At the r2SCAN meta-GGA level, the (010) surface of CsCuThSe2S (space group Cmcm) shows a surface energy per unit area of 0.24 J/m².
According to r2SCAN meta-GGA, MoAu2B4(0001) (space group P-3m1) has a surface energy per unit area of 1.74 J/m².
At the r2SCAN meta-GGA level, CaTi4O6(001) (space group Cmcm) shows a surface energy per unit area of 1.36 J/m².
According to r2SCAN meta-GGA, face-centered cubic Pt(111) has a surface energy per unit area of 1.68 J/m². Measurements on Pt (Fm-3m) find a mean surface energy of 2.49 J/m² (by extrapolating the liquid's surface tension to 0 K).
According to r2SCAN meta-GGA, the (11-20) surface plane of sudburyite (PdSb) (space group P6_3/mmc) has a surface energy per unit area of 0.78 J/m².
At the r2SCAN+rVV10 level, the (100) surface of Cd2RuCl6 (space group Pnnm) shows a surface energy per unit area of 0.47 J/m².
At the r2SCAN meta-GGA level, CrN2(20-23) (space group P6_3/mmc) (nonmagnetic calculation) (remark: may be polar) shows a surface energy per unit area of 2.77 J/m².
At the r2SCAN meta-GGA level, ordered Cs0.5K0.5SrMg4Al3SiN8(102) (space group P2/m) shows a surface energy per unit area of 1.20 J/m².